LaYAlScO6 (space group R3) was studied in DFT (PBEsol), where its cell volume per atom equals 14 Å³ per atom.

Within r2SCAN meta-GGA, TaMnFe (space group Amm2) is found to have a net spin moment of 1.1 μ_B/atom.

Within DFT (PBEsol), NdGa3 (space group Pm-3m) (-0.8% biaxial strain in the (001) plane) is found to have a density of 7.695 g cm⁻³, a mean nearest-neighbor separation of 2.986 Å, a shortest Ga nearest-neighbour distance of 2.986 Å, a first-shell Ga bond distance (max.) of 3.005 Å and a (001) out-of-plane strain of 0.478 %.

Within r²SCAN+D3(BJ), HfTiSe2Te2 (space group P3m1) (ε_biax = -0.5% in the (0001) plane) is found to have an elastic strain energy of 0.646 meV atom⁻¹ and an average in-plane stress (σ_xx + σ_yy)/2 (tensile > 0) of -0.571 GPa.

ordered Ge0.25Si0.75 (space group P2/m) (ε_biax = +2.4% in the (001) plane, all other strains zero) was studied in DFT (PBEsol) (remark: without LO-TO splitting), where its ω_max(Γ) equals 474 1/cm. When Ge0.25Si0.75 (diamond-type random alloy, Fd-3m) is measured, the highest zone-centre phonon is 502 cm⁻¹ (film, 300 K, Raman scattering).

Within PET-MAD-S 1.6+D3(BJ) (machine-learned potential), ZrSSe (space group C2/m) (remark: without LO-TO splitting) is found to have an ω_max(Γ) of 308 1/cm.

SiO2 (space group I41/amd) (+4.5% biaxial strain in the (100) plane) was studied in HSE06@PBE, where its computed E_g equals 7.2 eV. Experiment gives unstrained SiO2 (amorphous, fused silica) a band gap of 9.0 eV (298 K).

Within DFT (PBE), ordered Sn0.125Si0.375Ge0.5 (space group P3m1) (ε_biax = +1.2% in the (0001) plane) is found to have an elastic strain energy of 3.240 meV atom⁻¹ and an average in-plane stress (σ_xx + σ_yy)/2 (tensile > 0) of 1.839 GPa.

Mg2PbSe2S (space group Cmc21) was studied in DFT (PBEsol), where its cell volume per atom equals 28 Å³ per atom.

Within DFT (PBEsol), tsumgallite (HGaO2) is found to have a cell volume per atom of 8 Å³ per atom. Experiment gives it a volume of 8.21 Å³/atom (303 K, diffraction).

SrAs2O6 (space group P-31m) (at 2 GPa) was studied in PET-OMat-S (machine-learned potential), where its cell volume per atom equals 13 Å³ per atom.

ZnPb2SnO5 (space group P3m1) was studied in rev-vdW-DF2, where its cell volume per atom equals 16 Å³ per atom.

Within Tersoff (force field), GeSi5 (space group P2/m) (P = 3 GPa) is found to have a min. optical phonon freq. at Γ (imag. as negative) of 118.2 1/cm.

titanium orthosilicate (space group Cmmm) was studied in SevenNet-l3i5 (machine-learned potential), where its cell volume per atom equals 9 Å³ per atom.

GeSiCSn (space group Pmm2) was studied in DFT (PBEsol), where its ΔH_f equals 0.4 eV/atom.

AgCu2Ni (space group F-43m) was studied in LDA (VWN), where its mean density of states in a window of roughly ±0.2 eV centred on E_F equals 0.465 states/eV per atom and its mean carrier speed at the Fermi energy equals 5.738 10⁵ m/s.

Within PET-OMat-S (machine-learned potential), VNiSi (space group F-43m) (remark: without LO-TO splitting) is found to have an ω_max(Γ) of 335 1/cm.

SiSn (space group P3m1) was studied in WC (remark: doubtful: the gap is so narrow that the bands may be crossed or inverted), where its computed E_g equals 0.0 eV.

YSc3Al3N7 (space group R3m) was studied in PET-OMAD-S (machine-learned potential) (remark: without LO-TO splitting), where its ω_max(Γ) equals 703 1/cm.

hafnium diselenide (space group P63/mmc) was studied in optB88-vdW, where its cell volume per atom equals 26 Å³ per atom.

A two-dimensional crystal of ordered SnS0.5Se1.5 was studied in DFT (PBEsol) (remark: doubtful), where its E_vac − E_CBM equals 5.2 eV.

Within DFT (PBEsol), L10 NiCu (space group P4/mmm) (+1% uniaxial strain along [110]) is found to have a mean carrier speed at the Fermi energy of 2.809 10⁵ m/s, an elastic strain energy of 0.361 meV atom⁻¹ and a σ_uniaxial (tensile > 0) of 1.084 GPa.

Within WC, PbSbAsO6 (space group P312) (ε_biax = -1% in the (0001) plane) is found to have a cell volume per atom of 14 Å³ per atom.

Within DFT (PBEsol), lead selenide (space group Fm-3m) (lattice fixed to that of PbS) is found to have an isotropic aggregate V_P of 3.748 km/s, a shear sound speed (polycrystalline) of 1.974 km/s and a θ_D from the mean sound velocity of 222.9 K. Experiment gives unstrained PbSe (Fm-3m) a longitudinal speed of sound of 3200 m/s, or 3.2 km/s (300 K, ultrasonic pulse-echo), a transverse speed of sound of 1750 m/s (300 K, ultrasonic pulse-echo) and a Debye temperature of 138 K (200 K, calorimetric).

Within CHGNet 0.3.0 (machine-learned potential), nickel monoboride (space group Pnma) is found to have a cell volume per atom of 8 Å³ per atom. Measurements on NiB (Cmcm) find a volume of 8.02 Å³/atom (diffraction).

HfTaTi2Si4 (space group Pmmm) was studied in DFT (PBE), where its mean density of states in a window of roughly ±0.2 eV centred on E_F equals 0.580 states/eV per atom.

Ga3NPAs (space group Cm) (ε_biax = +2% in the (001) plane) was studied in DFT (PBEsol), where its first-shell Ga bond distance (max.) equals 2.460 Å and its (001) out-of-plane strain equals -1.633 %.

Within r2SCAN meta-GGA, ordered Sn0.25Si0.75C (space group P-43m) (under uniaxial strain of -3.6% in the [111] direction, other dimensions fixed) (remark: without LO-TO splitting) is found to have an ω_max(Γ) of 842 1/cm.

ordered Cs0.5Rb0.5Ga3 (space group Cm) was studied in DFT (PBEsol) (remark: doubtful: the gap is so narrow that the bands may be inverted), where its hole conductivity effective mass (directional harmonic mean) equals 0.163 m_e.

A two-dimensional crystal of WMoS2Se2 was studied in revPBE, where its computed smallest valence-to-conduction band gap at the same k-point equals 1.570 eV.

Within EAM (force field), PtCo5Pd2 (space group P3m1) is found to have a min. optical phonon freq. at Γ (imag. as negative) of 40.26 1/cm.

Sc6RhTe2 (space group P-62m) was studied in DFT (PBEsol), where its ΔH_f equals -0.8 eV/atom.